Calculated properties

| formula | symmetry | system | theory | remark | result | experimental value |
|---|---|---|---|---|---|---|
| WSe3 | Pm-3m | - | r2SCAN | - | volume 29.8 Å³/atom | - |
| ScZrPd4Ga2 | P-6m2 | - | r2SCAN | - | lattice constant a 4.281 Å; lattice constant c 8.575 Å; density 8.558 g/cm³; mean distance to the nearest neighbour 2.642 Å | - |
| Ca2Sc3GaTe8 | Pm | - | HLE17 | - | calculated smallest direct gap 1.044 eV | - |
| RbTaSICl3 | P1 | - | PBEsol | - | density 4.073 g/cm³; mean distance to the nearest neighbour 2.500 Å; lattice constant a 5.041 Å; lattice constant b 6.877 Å; lattice constant c 7.299 Å; mean distance from Cl to its nearest neighbour 2.366 Å | - |
| HfCuIn | P63mc | - | HSEsol | - | volume 18.2 Å³/atom | - |
| Sr2CdO3 | Imm2 | +1.6% biaxial strain in the (001) plane | WC | - | calculated band gap 1.43 eV | - |
| inverse Heusler Fe2NiSi | - | - | r2SCAN | - | density of states within about 0.2 eV of the Fermi level 0.434 states/eV per atom; mean Fermi velocity 4.949 10⁵ m/s; spin polarisation near the Fermi level -19.65 %; largest spin moment on one atom 2.922 μB | - |
| Zr2CoSi2 | C2/m | -2% uniaxial strain along [100] | r2SCAN | - | lattice constant a 9.720 Å; lattice constant b 3.905 Å; lattice constant c 9.420 Å; density 6.274 g/cm³; mean distance to the nearest neighbour 2.464 Å; shortest distance from Si to its first shell of neighbours 2.255 Å | - |
| GaAl3P3Sb | Cm | -3% uniaxial strain along [010], other dimensions held | HISS | - | lowest optical phonon at the zone centre (negative if imaginary) 67.76 cm⁻¹ | - |
| LaYBiSe | Cm | - | SOGGA | - | volume 28.4 Å³/atom | - |
| GaB3Sb2As2 | Cm | +2% uniaxial strain along [010] | PBEsol | without LO-TO splitting | top optical phonon 622 cm-1 | - |
| Sc3Ir2In3 | P-62m | - | HSE06 | - | calculated band gap 0.00 eV | - |
| HfPd2In | Fm-3m | - | PET-OMAD-S (machine-learned potential) | - | lowest optical phonon at the zone centre (negative if imaginary) 91.34 cm⁻¹ | - |
| Pd4SO3 | I-42m | - | PET-OMAD-S (machine-learned potential) | - | transverse speed of sound in a polycrystal 1.958 km/s; elastic Debye temperature 276.7 K | - |
| Cu2ZnGeSe3Te | Cm | - | r2SCAN | - | density of states within about 0.4 eV of the Fermi level 0.097 states/eV per atom; highest zone-centre vibration of the computed cell 253.4 cm⁻¹ | - |
| cubic antiperovskite Ca3AuN | - | +2.4% uniaxial strain along [001] | optB88-vdW | without LO-TO splitting | top optical phonon 353 cm-1 | - |
| TiNbMo6 | Amm2 | - | r2SCAN | - | electron-phonon coupling constant λ 0.284; electrons' mean free path at 300 K 13.99 nm | - |
| Ta2NbAsP2 | Amm2 | - | PBEsol | - | energy of formation -0.92 eV/atom | - |
| KNaLi2S2 | P4mm | - | r2SCAN | - | energy of formation -1.41 eV/atom | - |
| L12 CoPd3 | - | - | HSE06 | - | volume 14.6 Å³/atom | - |
| AlSCl | P3m1 | +1.5% uniaxial strain along [1-100] | LDA | - | volume 22.1 Å³/atom | - |
| AsNO | Cc | - | HSE06+BSE | - | binding energy of the lowest direct exciton 0.915 eV; energy of the lowest bright exciton 4.097 eV; refractive index at 589 nm with excitons 2.053 | - |
| tetragonal AgGaS2 | - | -1.5% uniaxial strain along [001] | PBEsol | - | volume 20.9 Å³/atom | unstrained AgGaS2 (I-42d): volume = 21.15 Å³/atom (diffraction) |
| In2As2STe5 | R3m | - | r2SCAN+rVV10 | - | volume 28.2 Å³/atom | - |